Simulation summary

With DFT-r2SCAN, we obtain for rhombohedral RbBiO3 (space group R-3) a net magnetic moment μ of 0.0 μB/atom.
Calculations on HBO2 (space group Cc) with DFT-r2SCAN yield a mass density of 2.59 g cm⁻³ and a decomposition energy ΔE_d (compound minus competing phases) of 47 meV/atom. In experiments on HBO2 (phase not stated), the density is 2.486 g/cm³.
Calculations on monoclinic KInSb4 (space group C2) (temperature: 600, bands: hse06, carriers: electrons, doping: 19) with AMSET without the carriers' screening of phonons (r2SCAN's bands fitted to HSE06's, with spin-orbit coupling) yield a POP share of the total electron scattering rate at 600 K (pure crystal) of 83 %, an intrinsic electron–polar-phonon scattering rate at 600 K of 63.0 per ps, an AMSET n-type conductivity at 600 K for n = 10¹⁹ cm⁻³ of 63 S/cm and a thermoelectric power from AMSET for 10¹⁹ electrons/cm³ at 600 K of -434 μV K⁻¹.
Calculations on tetragonal HfZn2In (space group P4/mmm) with DFT-r2SCAN yield a majority-minus-minority spin polarisation of the current of 0.00 %, a ħω_p (minimum over directions) of 5.01 eV, a ħω_p (largest principal component) of 5.47 eV, a ρλ figure of merit of 15.5 10⁻¹⁶ Ω m², a best-axis resistivity scaling figure of merit ρ_0 × λ of 13.2 10⁻¹⁶ Ω m² and a resistivity–mean free path product along the least favorable axis of 17.1 10⁻¹⁶ Ω m².
With DFT-r2SCAN, we obtain for CoBe5 (space group F-43m) a volume per atom of 8 Å^3/atom.
With HSEsol, we obtain for triclinic Rb4LiSn8TeBr3Cl16 (space group P1) (remark: without LO-TO splitting) a highest Γ-point phonon frequency of 379 cm^-1.
Calculations on orthorhombic Sc2ZrN2 (space group Immm) with DFT-r2SCAN yield a 300 K resistivity of 8-nm-wide square nanowires from r2SCAN, corrected for spin-orbit interaction where applicable of 28.5 μΩ cm, a Drude scattering time τ at 300 K of 10.6 fs, a ρ_ph(77 K) from Ziman's formula (r2SCAN, with any SOC correction) of 2.05 μΩ cm, a ħω_p (r²SCAN) of 4.09 eV, a phonon-limited TCR at 300 K (r2SCAN, including any SOC correction) of 0.447 % per K and a ρ_max/ρ_min over directions (r2SCAN, SOC-corrected where applicable) of 3.77.
Calculations on cubic LiTiCoSi (space group F-43m) (temperature: 900, bands: hse06, carriers: holes, doping: 19) with strained cells' stresses (r2SCAN) yield a longitudinal (P-wave) modulus fed into AMSET of 317 GPa.
With r2SCAN+rVV10, we obtain for triclinic LaCo4Sn3Sb9 (space group P1) a BTE-calculated LTC along the a axis at 300 K using r2SCAN of 4.19 W/(m K), a lattice thermal conductivity along the b axis at 300 K (BTE, r2SCAN) of 4.19 W/(m K), a lattice thermal conductivity κ_L in the c direction at 300 K from the phonon BTE with the r2SCAN functional of 4.16 W/(m K), a mean free path above which phonons carry half of the heat at 300 K (Boltzmann transport, r²SCAN) of 55.7 nm, an average lattice thermal conductivity κ_L at 300 K without isotope scattering (Boltzmann transport equation, r2SCAN) of 4.21 W/(m K) and a proportion of heat-carrying phonon scattering due to four-phonon interactions in an r2SCAN BTE calculation at 300 K of 5.7 %.
With DFT-HSE06, we obtain for orthorhombic LiGeB6 (space group Cmce) a computed band gap of 2.6 eV.
Calculations on tetragonal Tm2Mo2O7 (space group I4_1/a) with r2SCAN+U yield a K_0 of 203 GPa.
With r2SCAN+rVV10, we obtain for the (101) surface of TaPd2 (space group Immm) a WF of 4.9 eV.
Calculations on ferroelectric barium aluminate with DFT-HSE06 yield a computed direct band gap of 5.85 eV. Experiment gives it an optical gap of 6.5 eV (roughly, at 10 K, by ultraviolet excitation spectroscopy, on a powder).
Calculations on rhombohedral PdAlO2 (space group R-3m) with DFT-r2SCAN yield a K_0 of 207 GPa.
Calculations on tetragonal Sc2AsSe (space group P4/mmm) with DFT-r2SCAN yield a formation enthalpy of -1.8 eV atom⁻¹.
Calculations on monoclinic Li4HgP2 (space group Cc) (start: r²SCAN, carriers: electrons) with G₀W₀@r2SCAN, with spin-orbit coupling where it matters, at 300 K yield a G0W0 electron density-of-states effective mass of 0.58 mₑ.